Simulation summary

Calculations on Sr2RhPaO6 [Fm-3m] with HSE06 yield a calculated band gap of 3.9 eV.
Calculations on CaAlAs [Cmcm, No. 63] with r²SCAN yield a calculated band gap of 0.0 eV.
Calculations on TlBaScF$_{6}$ [P312, No. 149] with HSE06 yield a calculated band gap of 5.6 eV.
Calculations on cubic perovskite PrAlO$_{3}$ with r²SCAN (remark: 4f levels left out) yield a calculated band gap of 3.4 eV.
Calculations on Al$_{2}$GeO$_{4}$ [Ama2, No. 40] with HSE06 yield a calculated band gap of 5.3 eV.
Calculations on Rb2UBr6 (rubidium uranium bromide) [P2_1/c] with HSE06 yield a calculated band gap of 3.1 eV.
With r2SCAN+rVV10, we obtain for BiInS$_{2}$ [P3m1, No. 156] a calculated band gap of 0.0 eV.
Calculations on Pb$_{3}$(PO$_{4}$)$_{2}$ [C2/c, No. 15] with r²SCAN yield a calculated band gap of 3.9 eV.
Calculations on MgGaCrO$_{4}$ [P4$_{1}$22, No. 91] with r2SCAN+U yield a calculated band gap of 3.5 eV.
Calculations on BaPd$_{2}$As$_{2}$ [P4/mmm, No. 123] with HSE06 yield a calculated band gap of 0.0 eV. When BaPd2As2 (P4/mmm) is measured, the band gap is 0 eV (a metal, no gap).
With r²SCAN, we obtain for CrRh$_{3}$Pt$_{2}$ [Cmmm, No. 65] a calculated band gap of 0.0 eV.
With HSE06, we obtain for Ra2ZnMoO6 [Fm-3m] a calculated band gap of 3.6 eV.
With r²SCAN, we obtain for LaYMg$_{2}$Ag$_{4}$ [R-3m, No. 166] a calculated band gap of 0.0 eV.
With HSE06, we obtain for PrMo$_{2}$SbO$_{9}$ [C2/c, No. 15] (remark: 4f levels left out) a calculated band gap of 4.3 eV.
Calculations on Pd$_{9}$PtSb$_{2}$ [P4/mmm, No. 123] with r²SCAN yield a calculated band gap of 0.0 eV.
Calculations on Sr$_{2}$Mg$_{2}$As$_{3}$ [C2/m, No. 12] with HSE06 yield a calculated band gap of 1.0 eV.
With r²SCAN, we obtain for La$_{2}$Ag$_{2}$Au$_{3}$ [Cmcm, No. 63] a calculated band gap of 0.0 eV.
With HSE06, we obtain for CaRh$_{4}$O$_{8}$ [R-3m, No. 166] a calculated band gap of 0.0 eV.
With HSE06, we obtain for C7H7CuINO2 [P21/c] a calculated band gap of 2.0 eV.
Calculations on Zr$_{6}$IrGe$_{2}$ [P-62m, No. 189] with r²SCAN yield a calculated band gap of 0.0 eV.
Calculations on CaPu$_{2}$F$_{7}$ [R-3m, No. 166] with HSE06 yield a calculated band gap of 0.0 eV.
With HSE06, we obtain for BaTmFe4O7 [P21] (remark: 4f levels left out) a calculated band gap of 2.3 eV.
Calculations on Na$_{2}$InCrO$_{4}$ [P2/m, No. 10] with HSE06 yield a calculated band gap of 4.2 eV.
Calculations on AgMoCl$_{6}$ [P-1, No. 2] with r2SCAN+U+rVV10 yield a calculated band gap of 0.0 eV.